DFT results

According to DFT-PBEsol, Cd2BeS2Se (P3m1) has a bulk modulus of 62 GPa.

According to SevenNet-l3i5 (machine-learned potential), Sc2GaN3 (P-3m1) (lattice fixed to that of Sc2AlN3) has a bulk modulus of 233 GPa.

According to PET-MAD-S 1.6+D3(BJ) (machine-learned potential), ordered InSe0.75S0.25 (P3m1) has a bulk modulus of 30 GPa.

At the PET-OMAD-S (machine-learned potential) level, HfPt3Si4 (Pm) shows a bulk modulus of 165 GPa.

At the DFT-PBE level, Ti3Si3N8 (P-6) shows a bulk modulus of 179 GPa.

At the DFT-PBE level, MoCu (P4/mmm) shows a bulk modulus of 197 GPa.

At the DFT-PBE level, cubic SrMoO3 (Pm-3m) shows a bulk modulus of 182 GPa.

According to EAM (force field), AgCu2Ti2 (R3m) has a bulk modulus of 101 GPa.

According to revPBE, AlMoN2 (P-3m1) has a bulk modulus of 277 GPa.

At the PET-OMat-S (machine-learned potential) level, ordered InP0.25As0.5Sb0.25 (Amm2) shows a bulk modulus of 46 GPa.

According to CHGNet 0.3.0 (machine-learned potential), clausthalite (PbSe) has a bulk modulus of 34 GPa. In the lab, PbSe (Fm-3m) shows a bulk modulus of 47.9 GPa (rock salt, 298 K, high-pressure neutron powder diffraction).

According to PBE+D3, TlAlPAs (P3m1) has a bulk modulus of 58 GPa.

According to PBE+D3(BJ), InS (P63/mmc) has a bulk modulus of 30 GPa.

At the GFN1-xTB (tight binding) level, Ti4CN3 (Pm-3m) shows a bulk modulus of 246 GPa.

According to DFT-PBE, Mg6Zn2BN (P4/mmm) has a bulk modulus of 57 GPa.

According to DFT-PBE, YN (Fm-3m) (lattice fixed to that of InN) has a bulk modulus of 265 GPa.

At the SevenNet-l3i5 (machine-learned potential) level, Cr4ZnGeC2 (P-6m2) shows a bulk modulus of 150 GPa.

At the SevenNet-l3i5 (machine-learned potential) level, SrPbHf2O6 (Fm-3m) shows a bulk modulus of 164 GPa.

According to MACE-MPA-0+D3(BJ) (machine-learned potential), InGaS2 (P-6m2) has a bulk modulus of 37 GPa.

According to DFT-PBEsol, In3P2Sb (I-4m2) has a bulk modulus of 57 GPa.

According to MACE-MPA-0 (machine-learned potential), LaGd3S6 (P3m1) has a bulk modulus of 65 GPa.

According to DFT (LDA), ScCu2GaO4 (P-3m1) has a bulk modulus of 163 GPa.

At the PET-MAD-S 1.6+D3(BJ) (machine-learned potential) level, ordered AlSe0.5S0.5 (P63mc) shows a bulk modulus of 34 GPa.

According to MACE-MPA-0 (machine-learned potential), ordered NbAs0.5P1.5 (Cm) has a bulk modulus of 164 GPa.